At the PBEsol level, orthorhombic Hf1 O4 Si1 (Fmmm, #69) (+1.2% biaxial strain parallel to (100)) shows an energy relative to the unstrained cell of 2.391 meV/atom and a mean in-plane stress, positive in tension of 1.485 GPa. According to SevenNet-0 (machine-learned potential), SnSiO4 (Cc) has a bulk modulus of 19 GPa. At the PBEsol level, hexagonal La2O3 (-3% biaxial strain parallel to (0001)) shows a static permittivity of 23.3. Measurements on unstrained La2O3 (P-3m1) find a static permittivity of 30 (approximate). At the PBE level, tetragonal As1 K1 Mg1 (P4/nmm, #129) (+1.5% biaxial strain parallel to (100)) shows a lattice constant c of 7.987 Å, a density of 2.719 g/cm³, a mean distance to the nearest neighbour of 2.990 Å, a shortest distance from K to its first shell of neighbours of 3.506 Å, a longest distance from K to its first shell of neighbours of 3.658 Å and a strain normal to the (100) plane of -0.492 %. In the lab, unstrained As1 K1 Mg1 (P4/nmm) shows a = 4.546, c = 7.716 Å. At the PBE level, monoclinic Fe3 Mn1 (P2/m, #10) shows an energy of formation of 0.05 eV per atom. According to r²SCAN, NiAs-type MoN (under biaxial strain of +2.25% in the (0001) plane, other dimensions fixed) has a calculated band gap of 0.00 eV. Measurements on unstrained MoN (P63mc) find a band gap of 0 eV (a metal, no gap). According to HSE06, tetragonal Ag1 In1 S2 (I-42d, #122) (in the AgInSe2 lattice) has a calculated band gap of 1.25 eV. In the lab, unstrained Ag1 In1 S2 (chalcopyrite, I-42d) shows a band gap of 1.9 eV (298 K, low-temperature form). At the PBEsol level, trigonal B3 In2 N9 Sc3 Y1 (P31m, #157) shows a mean electron mass of 1.19 electron masses. According to PBE+U, tetragonal Ca4 Mn3 O10 (I4/mmm, #139) has a net moment of 0.18 μB per atom. According to PBE, infinite-layer CaCoO2 (P4/mmm, #123) has a volume of 11.8 Å³ per atom. According to PBE0, delafossite CuInO2 (R-3m, #166) (+2.25% biaxial strain parallel to (0001)) has a calculated smallest direct gap of 3.061 eV. At the PBE level, monoclinic Al1 Co2 Cu1 O4 (C2/m, #12) (-1% biaxial strain parallel to (001)) shows a lattice constant a of 11.49 Å, a lattice constant b of 2.851 Å, a lattice constant c of 5.011 Å, a density of 5.556 g/cm³, a mean distance to the nearest neighbour of 1.880 Å and a shortest distance from Al to its first shell of neighbours of 1.856 Å. At the r²SCAN level, Sn2GeSiO8 (Pmmm) shows a lattice constant a of 3.001 Å, a lattice constant b of 6.450 Å, a lattice constant c of 6.474 Å, a density of 6.176 g/cm³ and a mean distance to the nearest neighbour of 1.912 Å. At the PBE+D3(BJ) level, monoclinic Pt1 Se2 Te2 Ti1 (Pm, #6) shows a volume of 22.7 Å³ per atom. According to PBEsol, SrTi2B2O7 (R32) (+3% uniaxial strain along [11-20]) has a lattice constant a of 5.089 Å, a lattice constant c of 24.68 Å, a density of 2.795 g/cm³, a mean distance to the nearest neighbour of 1.585 Å, a shortest distance from Ti to its first shell of neighbours of 1.810 Å and a longest distance from Ti to its first shell of neighbours of 1.955 Å. At the PBE level, a two-dimensional (2D) nanosheet of Ge1 Sb2 Te4 (in the SnSb2Te4 lattice) shows an electron affinity of 4.39 eV. According to r²SCAN, Co4GeSi3 (R3) (+0.75% biaxial strain in the (0001) plane) has a strain normal to the (0001) plane of -0.549 %. According to GW (G0W0@PBEsol), NaNbS2 (P63/mmc) has a calculated band gap of 0.95 eV. At the MACE-MPA-0 (machine-learned potential) level, orthorhombic In1 Na7 O4 (Cmmm, #65) shows a shear modulus (Hill average) of 22.76 GPa, a Young's modulus (Hill average) of 56.92 GPa, a Poisson's ratio (Hill average) of 0.251, a longitudinal speed of sound in a polycrystal of 5.142 km/s, a transverse speed of sound in a polycrystal of 2.967 km/s and an elastic Debye temperature of 373.0 K. According to HSE06@PBE, monoclinic Ge4 Se7 Sn4 Te1 (Pm, #6) (uniaxial strain ∥ [100]: +1%) has a calculated band gap of 1.09 eV. At the PET-MAD-S 1.6 (machine-learned potential) level, TeMoO6 (P4/mmm) (remark: without LO-TO splitting) shows a top optical phonon of 922 cm⁻¹. At the r²SCAN level, alpha-MoSi2 shows a density of states within about 0.2 eV of the Fermi level of 0.069 states/eV per atom. According to PBE, monoclinic H2 K1 Na1 Te2 (Pm, #6) has an energy of formation of -0.42 eV per atom. At the PBE level, trigonal Cd3 Mg1 O8 Zn4 (P3m1, #156) (uniaxial strain ∥ [0001]: +0.5%) (remark: doubtful: the gap is so narrow that the bands may be crossed or inverted) shows a calculated smallest direct gap of 0.025 eV. At the r²SCAN level, tetragonal As1 Ga2 P1 (P-4m2, #115) (in the Al2PAs lattice) shows a bulk modulus of 76 GPa. At the PBEsol level, tetragonal Ag1 Cu1 Mn2 Sb2 (P-4m2, #115) (-0.75% biaxial strain parallel to (001)) shows a strain normal to the (001) plane of 0.707 %. At the HSE06 level, BaSrTi2O6 (Pm) (-1.5% uniaxial strain along [100]) shows a calculated smallest direct gap of 3.984 eV. Experiment gives BaSrTi2O6 (alloy, Pm-3m) a smallest direct gap of 3.96 eV (film, optical transmittance). At the PBEsol level, Ni6As2P (P-6) (+2.25% biaxial strain in the (0001) plane) shows a volume of 11.8 Å³ per atom. According to PET-OMat-S (machine-learned potential), tetragonal Hf3 N4 Zr1 (I4/mmm, #139) (-1.2% biaxial strain parallel to (110)) has an energy relative to the unstrained cell of 4.958 meV/atom and a mean in-plane stress, positive in tension of -5.731 GPa. At the r²SCAN level, orthorhombic Cu5 Ni1 Sn2 (Pmm2, #25) (uniaxial strain ∥ [001]: +1.2%) shows a volume of 13.8 Å³ per atom. At the PBE level, tetragonal As2 In3 Sb1 (I-4m2, #119) (remark: doubtful) shows a density of 5.403 g/cm³. At the PET-MAD-S 1.6 (machine-learned potential) level, RuNiGe2 (P21/m) (-1.2% biaxial strain in the (001) plane) shows a volume of 13.9 Å³ per atom.